Computed values

Within DFT-PBEsol, GaAl3N3P (Cm) is found to have a K0 of 144 GPa.
Within vdW-DF3-opt2, Nb6CN2 (P312) is found to have a ΔHf of -0.93 eV per atom.
Ti3Pt3Ge2Sn (I-4m2) was studied in DFT-r2SCAN, where its ΔHf equals -0.95 eV per atom.
Cu2Sb (Fm-3m) was studied in DFT-HSE06, where its calculated band gap Eg equals 0.00 eV. As measured, Cu2Sb (P4/nmm) has a band gap of 0 eV (a metal, no gap).
Within PET-MAD-S 1.6 (machine-learned potential), HfAg2 (P6/mmm) is found to have a softest optical mode frequency at q = 0 (negative if unstable) of 41.34 cm⁻¹.
Sr2Ca2Cd2P2BiSb (Cm) was studied in DFT-r2SCAN, where its mean atomic volume equals 28.9 A^3/atom.
Within WC, RbBrF6 (R-3m) (+3% biaxial strain in the (10-10) plane) is found to have a strain energy Es of 2.495 meV atom⁻¹ and a mean in-plane stress (negative in compression) of 0.760 GPa.
K3Rh3TeSe5 (Cm) was studied in DFT-HSE06, where its ΔHf equals -0.90 eV per atom.